Calculated properties

Ga6P4SbAs [Cm]
functional: DFT (PBEsol)
calculated density: 4.707 g/cm³
average nearest-neighbor distance: 2.381 Å
cell parameter a: 6.835 Å
b-axis lattice constant: 11.84 Å
unit cell dimension c: 6.834 Å
angle β between the conventional lattice vectors a and c: 109.5 °

LiInS2 [P3m1]
functional: DFT (PBEsol)
calculated density: 3.447 g/cm³
average nearest-neighbor distance: 2.399 Å
cell parameter a: 3.975 Å
unit cell dimension c: 6.544 Å
⟨d⟩ from the S site to its 4 NNs: 2.453 Å
expt.: LiInS2 (orthorhombic, Pna21): density = 3.54 g/cm³

Hf$_{2}$GeSi$_{3}$ [C2, No. 5]
functional: r2SCAN meta-GGA
calculated density: 8.690 g/cm³
average nearest-neighbor distance: 2.644 Å
cell parameter a: 5.073 Å
b-axis lattice constant: 8.676 Å
unit cell dimension c: 5.127 Å
angle β between the conventional lattice vectors a and c: 119.5 °

PbHgZn$_{2}$Te$_{4}$ [Cm, No. 8]
functional: DFT (PBE)
calculated density: 6.399 g/cm³
average nearest-neighbor distance: 2.754 Å
cell parameter a: 16.31 Å
b-axis lattice constant: 4.456 Å
unit cell dimension c: 7.674 Å
angle β between the conventional lattice vectors a and c: 102.5 °

Zn$_{4}$Ga$_{7}$Al [Amm2, No. 38]
functional: DFT (PBEsol)
calculated density: 6.024 g/cm³
average nearest-neighbor distance: 2.584 Å
cell parameter a: 4.220 Å
b-axis lattice constant: 8.337 Å
unit cell dimension c: 12.17 Å
⟨d⟩ from the Zn site to its 8 NNs: 2.591 Å

Mo2SSeTe2 [P-6m2], P-6m2-type order, 0% pairs of dissimilar atoms
functional: r²SCAN+rVV10
calculated density: 6.922 g/cm³
average nearest-neighbor distance: 2.601 Å
cell parameter a: 3.383 Å
unit cell dimension c: 27.02 Å

rock-salt LaS [Fm-3m]
functional: DFT (PBE)
calculated density: 5.591 g/cm³
average nearest-neighbor distance: 2.939 Å
cell parameter a: 5.878 Å
⟨d⟩ from the La site to its 6 NNs: 2.939 Å
expt.: density = 5.75 g/cm³ (293 K), a = 5.854 Å

pyrite PtP$_{2}$
functional: DFT (PBE)
calculated density: 8.985 g/cm³
average nearest-neighbor distance: 2.268 Å
cell parameter a: 5.749 Å
⟨d⟩ from the P site to its 4 NNs: 2.359 Å
expt.: density = 9.25 g/cm³ (pyrite), a = 5.697 Å (pyrite type)

Cr3P [I-42m]
functional: DFT (PBEsol)
calculated density: 6.984 g/cm³
average nearest-neighbor distance: 2.274 Å
cell parameter a: 8.948 Å
unit cell dimension c: 4.441 Å
mean first-shell distance at the Cr site: 2.612 Å
expt.: Cr3P (I-4): density = 6.501 g/cm³ (X-ray)

HfGe$_{3}$O$_{8}$ [Cmmm, No. 65]
functional: r2SCAN meta-GGA
calculated density: 7.168 g/cm³
average nearest-neighbor distance: 1.911 Å
cell parameter a: 6.328 Å
b-axis lattice constant: 6.452 Å
unit cell dimension c: 5.950 Å
⟨d⟩ from the Ge site to its 6 NNs: 1.912 Å

TiSi3O8 [R3m]
functional: DFT (PBEsol)
calculated density: 1.918 g/cm³
average nearest-neighbor distance: 1.630 Å
cell parameter a: 5.380 Å
unit cell dimension c: 26.95 Å
⟨d⟩ from the Ti site to its 4 NNs: 1.780 Å

TaWAl$_{6}$ [P-6m2, No. 187]
functional: DFT (PBEsol)
calculated density: 7.099 g/cm³
average nearest-neighbor distance: 2.771 Å
cell parameter a: 5.557 Å
unit cell dimension c: 4.608 Å
⟨d⟩ from the Al site to its 12 NNs: 2.793 Å

CsGaO$_{2}$ [P4/mmm, No. 123]
functional: rev-vdW-DF2
calculated density: 5.361 g/cm³
average nearest-neighbor distance: 2.223 Å
cell parameter a: 3.851 Å
unit cell dimension c: 4.901 Å
⟨d⟩ from the Cs site to its 4 NNs: 3.116 Å

Ca2ZrTiO6 [P4mm]
functional: DFT (PBEsol)
calculated density: 4.015 g/cm³
average nearest-neighbor distance: 1.992 Å
cell parameter a: 5.494 Å
unit cell dimension c: 4.320 Å
minimum nearest-neighbour distance for Ti: 1.760 Å

PbMgS$_{2}$ [I4/mcm, No. 140]
functional: DFT (PBE)
calculated density: 5.513 g/cm³
average nearest-neighbor distance: 2.664 Å
cell parameter a: 7.285 Å
unit cell dimension c: 6.712 Å
⟨d⟩ from the Mg site to its 4 NNs: 2.499 Å

AlGa$_{3}$O$_{6}$ [Cm, No. 8]
functional: DFT (PBEsol)
remark: doubtful
calculated density: 5.343 g/cm³
angle β between the conventional lattice vectors a and c: 103.6 °

AlB$_{4}$N$_{4}$Sb [Cm, No. 8]
functional: rev-vdW-DF2
calculated density: 3.005 g/cm³
average nearest-neighbor distance: 1.551 Å
cell parameter a: 18.33 Å
b-axis lattice constant: 2.686 Å
unit cell dimension c: 5.756 Å
angle β between the conventional lattice vectors a and c: 104.7 °

La2BiAl3O9 [Cmmm, #65]
functional: DFT (PBE)
calculated density: 7.170 g/cm³
average nearest-neighbor distance: 2.056 Å
cell parameter a: 5.375 Å
b-axis lattice constant: 16.12 Å
unit cell dimension c: 3.805 Å
⟨d⟩ from the Bi site to its 12 NNs: 2.691 Å

Mg$_{2}$ZrTiO$_{6}$ [I4/m, No. 87]
functional: DFT (PBEsol)
calculated density: 4.176 g/cm³
average nearest-neighbor distance: 2.006 Å
cell parameter a: 5.404 Å
unit cell dimension c: 7.725 Å
⟨d⟩ from the Mg site to its 12 NNs: 2.741 Å

MoCoCuAl6 [I4mm]
functional: DFT-LDA
calculated density: 4.465 g/cm³
average nearest-neighbor distance: 2.438 Å
cell parameter a: 3.920 Å
unit cell dimension c: 18.41 Å
⟨d⟩ from the Co site to its 8 NNs: 2.393 Å

2H-GaSb
functional: DFT (PBEsol)
calculated density: 5.607 g/cm³
average nearest-neighbor distance: 2.638 Å
cell parameter a: 4.299 Å
unit cell dimension c: 7.086 Å
⟨d⟩ from the Sb site to its 4 NNs: 2.641 Å
expt.: GaSb (cubic, F-43m): density = 5.61 g/cm³

TaGeC$_{2}$ [P3m1, No. 156]
functional: DFT (PBE)
calculated density: 8.691 g/cm³
average nearest-neighbor distance: 2.034 Å
cell parameter a: 3.314 Å
unit cell dimension c: 16.73 Å
⟨d⟩ from the Ge site to its 4 NNs: 2.018 Å

In$_{2}$VCS [P-6m2, No. 187]
functional: DFT (PBE)
calculated density: 5.533 g/cm³
average nearest-neighbor distance: 2.452 Å
cell parameter a: 3.477 Å
unit cell dimension c: 9.306 Å
⟨d⟩ from the In site to its 4 NNs: 2.755 Å

TaNS [P21/c]
functional: DFT-LDA
calculated density: 9.611 g/cm³
average nearest-neighbor distance: 2.193 Å
cell parameter a: 5.226 Å
b-axis lattice constant: 5.572 Å
unit cell dimension c: 5.444 Å
angle β between the conventional lattice vectors a and c: 98.18 °